Pd3Ag2HgTe2 in Pmma by PBEsol, Reuss's bound at 300 K -> BR (300 K, PBEsol) 112 GPa
delafossite silver aluminium oxide in No. 166 by PBEsol, Reuss's bound at 300 K -> BR (300 K, PBEsol) 159.8 GPa
Li₆Mg₄O₇ in No. 166 by PBEsol, Reuss's bound at 300 K -> BR (300 K, PBEsol) 104 GPa
Ag₃F₂ in No. 12 by PBEsol, Reuss's bound at 300 K -> BR (300 K, PBEsol) 65 GPa
Hf₆Ti₇B₁₆ in No. 44 by PBEsol, Reuss's bound at 300 K -> BR (300 K, PBEsol) 216 GPa
NiBe₃Al₂ in No. 63 by PBEsol, Reuss's bound at 300 K -> BR (300 K, PBEsol) 131 GPa
RhIrO₄ in No. 14 by PBEsol, Reuss's bound at 300 K -> BR (300 K, PBEsol) 264.2 GPa
CsWSbO₆ in No. 46 by PBEsol, Reuss's bound at 300 K -> BR (300 K, PBEsol) 110 GPa
Th₃NbInSn₄ in No. 63 by PBEsol, Reuss's bound at 300 K -> BR (300 K, PBEsol) 89 GPa
perovskite YGaO3 in Pnma by PBEsol, Reuss's bound at 300 K -> BR (300 K, PBEsol) 183 GPa
GdScBe₂Si₂ in No. 187 by PBEsol, Reuss's bound at 300 K -> BR (300 K, PBEsol) 94 GPa
NaLi₂As in No. 225 by PBEsol, Reuss's bound at 300 K -> BR (300 K, PBEsol) 31.4 GPa
calcite-type scandium orthoborate by PBEsol, Reuss's bound at 300 K -> BR (300 K, PBEsol) 160 GPa; vs lab value: bulk modulus = 166 GPa (synchrotron powder XRD in a diamond anvil cell at room temperature)
Sc6Ni16Si7 in Fm-3m by PBEsol, Reuss's bound at 300 K -> BR (300 K, PBEsol) 166.4 GPa
USbS in No. 129 by PBEsol, Reuss's bound at 300 K -> BR (300 K, PBEsol) 83.6 GPa
TlAgCdSe₂ in No. 10 by PBEsol, Reuss's bound at 300 K -> BR (300 K, PBEsol) 35.3 GPa